ThSi2-type yttrium disilicide, (110) plane strained biaxially by +0.5% by LDA => cell volume per atom 18.5 Å3/atom [experimental value: unstrained YSi2 (P6/mmm): volume = 17.71 Å³/atom (diffraction)]